According to PBEsol+SOC, trigonal Ba3MnSb2O6 [No. 164] (P = 6 GPa) has a DOS within ~0.4 eV of EF of 0.187 states/eV per atom, a maximum site-projected spin moment of 4.082 μ_B and a highest atom-resolved orbital moment mL in absolute value of 0.004 μ_B.
At the PBEsol level, Sr2LaMn2O7 [I4mm] (spins alternating (100) planes) shows a DOS within ~0.4 eV of EF of 0.141 states/eV per atom, a maximum site-projected spin moment of 3.116 μ_B and a total energy relative to the ferromagnetically initialized calculation of 2.15 meV per Mn atom. When Sr2LaMn2O7 (bilayer Ruddlesden-Popper, tetragonal, type-A AFM, I4/mmm) is measured, the ordered moment is 2.63 μB (for Mn, 20 K, single crystal neutron diffraction).
According to r2SCAN+rVV10, Mn2FePt9 [P-3m1] has a DOS within ~0.4 eV of EF of 0.618 states/eV per atom, a spin polarization near the Fermi level of 10.05 % and a maximum site-projected spin moment of 4.122 μ_B.
According to HSEsol, tetragonal Ta2TiNb12 [No. 87] (-0.75% [001] uniaxial strain) has a DOS within ~0.4 eV of EF of 1.188 states/eV per atom.
At the OFR2 level, orthorhombic Co6Ga5Ge [No. 65] (NSP calculation) shows a DOS within ~0.4 eV of EF of 0.711 states/eV per atom.
According to MS1, SrCu2O3 [Pmmn] has a DOS within ~0.4 eV of EF of 0.293 states/eV per atom.
According to SOGGA, Pt5Cu2Al7 [Cmmm] has a DOS within ~0.4 eV of EF of 0.240 states/eV per atom.
According to r2SCAN+D3(BJ), monoclinic Pt4S5Te3 [No. 6] (shear strain of +3% between the [100] and [010] directions) has a DOS within ~0.4 eV of EF of 0.240 states/eV per atom, an energy relative to the unstrained structure of 3.702 meV atom⁻¹ and a shear stress σs of 1.884 GPa.